{"compound": "Ag3AsSe3", "space_group": "R3c", "system": "-3% biaxial strain in the (0001) plane", "method": "PBE", "V/N [Å³ per atom]": 25.0, "experimental value": "unstrained Ag3AsSe3 (R3c): volume = 23.06 Å³/atom (diffraction)"}
{"compound": "Ni₂NBr", "space_group": "P4̄m2", "method": "LDA", "remark": "without LO-TO splitting", "ω_max(Γ) [cm^-1]": 620}
{"compound": "rhombohedral cesium germanium triiodide", "system": "+0.5% biaxial strain in the (11-20) plane", "method": "optB86b-vdW", "average electron effective mass [m_e]": 0.23}
{"compound": "beta-zinc metaphosphate", "system": "+1% uniaxial strain along [010]", "method": "PET-OMat-S (machine-learned potential)", "V/N [Å³ per atom]": 14.2, "experimental value": "unstrained ZnP2O6 (Cc): volume = 13.17 Å³/atom (293 K, diffraction)"}
{"compound": "ordered Zr₀.₅Ti₀.₅Si₀.₅Ge₀.₅", "space_group": "Pmmm", "system": "+1% uniaxial strain along [001]", "method": "PBE", "density of states N(E) averaged over approximately EF ± 0.2 eV [states/eV per atom]": 0.539, "average vF [10⁵ m/s]": 3.487, "strain-induced change in total energy [meV per atom]": 0.377, "uniaxial tensile stress (negative in compression) [GPa]": 0.657}
{"compound": "Mn₃Fe₂", "space_group": "I4/mmm", "method": "PBEsol", "remark": "not the ground state", "net magnetic moment μ [μB per atom]": 1.42}
{"compound": "ordered ZnS₀.₅Se₀.₅", "space_group": "P3m1", "method": "LDA", "remark": "without LO-TO splitting", "ω_max(Γ) [cm^-1]": 313}
{"compound": "InGe₂BiSe₅", "space_group": "P3m1", "method": "HSEsol", "calculated bandgap [eV]": 0.00}
{"compound": "hcp Ir", "space_group": "P63/mmc", "method": "LAK", "density of states N(E) averaged over approximately EF ± 0.2 eV [states/eV per atom]": 1.191}
{"compound": "ordered Cd₀.₂₅Zn₀.₇₅O", "space_group": "Imm2", "system": "on the lattice of MgZn3O4", "method": "PBEsol", "average nearest-neighbor distance ⟨dNN⟩ [Å]": 1.962, "Cd-site bond length averaged over the 5 nearest neighbours [Å]": 2.163}
{"compound": "SnPd₂Ag", "space_group": "F4̄3m", "method": "LDA", "V/N [Å³ per atom]": 15.9}
{"compound": "ordered W₀.₂₅Mo₀.₇₅Se₀.₂₅Te₁.₇₅", "system": "two-dimensional (2D) nanosheet, +1.5% biaxial strain in its plane", "method": "PBEsol", "average nearest-neighbor distance ⟨dNN⟩ [Å]": 2.699, "thickness d from the bottommost to the topmost atom [Å]": 10.55, "min. Mo–1NN distance [Å]": 2.608, "distance from Mo to its farthest first-shell neighbor [Å]": 2.958}
{"compound": "MnHgS₂", "space_group": "P3m1", "method": "MACE-MPA-0 (machine-learned potential)", "remark": "not the ground state; without LO-TO splitting", "ω_max(Γ) [cm^-1]": 279}
{"compound": "2H-tungsten diselenide", "space_group": "P6₃/mmc", "system": "+1% uniaxial strain along [11-20]", "method": "PBE+D3(BJ)", "strain-induced change in total energy [meV per atom]": 1.119, "uniaxial tensile stress (negative in compression) [GPa]": 1.842}
{"compound": "ordered Pd₂Ge₀.₅Si₀.₅", "space_group": "Pmn2₁", "method": "AM05", "remark": "doubtful: it includes the strain energy of another functional's geometry", "heat of formation [eV/atom]": -0.67}
{"compound": "ordered ZnGe₀.₅Si₀.₅N₂", "space_group": "P2₁", "method": "PBE", "average electron effective mass [m_e]": 0.27}
{"compound": "TaP", "space_group": "I41md", "method": "PBE", "incompressibility [GPa]": 205, "experimental value": "bulk modulus = 225 GPa (synchrotron XRD in a diamond anvil cell)"}
{"compound": "ordered BaZr₀.₅Ti₀.₅O₃", "space_group": "P4/mmm", "system": "-1% biaxial strain in the (110) plane", "method": "PET-OMat-S+D3(BJ) (machine-learned potential)", "strain-induced change in total energy [meV per atom]": 2.917, "direction-averaged in-plane stress σip (positive for tension) [GPa]": -3.427}
{"compound": "germanium", "method": "RPBE", "V/N [Å³ per atom]": 24.5, "experimental value": "volume = 22.64 Å³/atom (298 K, diffraction)"}
{"compound": "ordered In₀.₅Ga₀.₅P₀.₅As₀.₅", "space_group": "Pc", "system": "P1 order with 50% unlike pairs", "method": "PBE", "V/N [Å³ per atom]": 25.0}
{"compound": "Zr₆CN₅", "space_group": "C2/m", "system": "+0.5% biaxial strain in the (010) plane", "method": "PBE", "V/N [Å³ per atom]": 12.4}
{"compound": "ordered In₀.₂₅Ga₀.₂₅Al₀.₅N", "space_group": "P4̄2m", "system": "+2% uniaxial strain along [100], other dimensions held", "method": "PBE", "average nearest-neighbor distance ⟨dNN⟩ [Å]": 1.973, "min. Ga–1NN distance [Å]": 2.007, "distance from Ga to its farthest first-shell neighbor [Å]": 2.007}
{"compound": "FeSi-type ruthenium monosilicide", "space_group": "P2₁3", "method": "PBEsol", "ν_VRH": 0.294, "polycrystalline longitudinal elastic wave velocity vl [km/s]": 6.746, "vt (polycrystal) [km/s]": 3.644, "elastic-constant Debye temperature TD [K]": 516.4}
{"compound": "GeS", "system": "sheet", "method": "PBE", "remark": "doubtful", "unit-cell edge length b [Å]": 4.496}
{"compound": "Pb₃Si₃C₄Ge₂", "space_group": "P3m1", "method": "rev-vdW-DF2", "V/N [Å³ per atom]": 17.8}
{"compound": "w-boron nitride", "space_group": "P6₃mc", "method": "GFN1-xTB (tight binding)", "arithmetic mean of the Voigt and Reuss shear moduli [GPa]": 361.2, "Young's modulus E in the Hill approximation [GPa]": 827.1, "ΔE relative to P6̄m2 [meV per atom]": -92.61, "experimental value": "BN (hexagonal, P63/mmc): Young's modulus = 33.78 GPa (ceramic, 298 K, hot-pressed, perpendicular to pressing); BN (zincblende, F-43m): shear modulus = 399 GPa (single crystal, Brillouin scattering)"}
{"compound": "ordered AlP₀.₅As₀.₅", "space_group": "P4̄m2", "method": "LDA", "calculated minimum direct band gap [eV]": 1.399}
{"compound": "PbLi₂TeO₆", "space_group": "R3", "method": "revTPSS", "remark": "doubtful: it includes the strain energy of another functional's geometry", "heat of formation [eV/atom]": -1.36}
{"compound": "Y2NBr3", "space_group": "Ibam", "system": "at 1.5 GPa", "method": "r²SCAN", "average electron effective mass [m_e]": 1.10}
{"compound": "Sc₃SbSe₃Te₃", "space_group": "Pm", "method": "r2SCAN+rVV10", "calculated bandgap [eV]": 1.10}
{"compound": "SrHfCu10", "space_group": "P6/mmm", "system": "-1.5% biaxial strain in the (10-10) plane", "method": "LDA", "calculated bandgap [eV]": 0.00}
{"compound": "Mn₂LuSb₂", "space_group": "P3̄m1", "method": "r²SCAN", "net magnetic moment μ [μB per atom]": 0.00}